Computed values

[PET-MAD-S 1.6 (machine-learned potential)] orthorhombic Na2AuP in Cmcm, +1% uniaxial strain along [001]: lowest q = 0 optical phonon frequency ν_opt (minus sign if imaginary) = 55.34 cm⁻¹
[DFT-LDA] orthorhombic CrSb in Cmcm: theoretical Eg = 0.0 eV [measured: CrSb (P63/mmc): band gap = 0 eV (a metal, no gap)]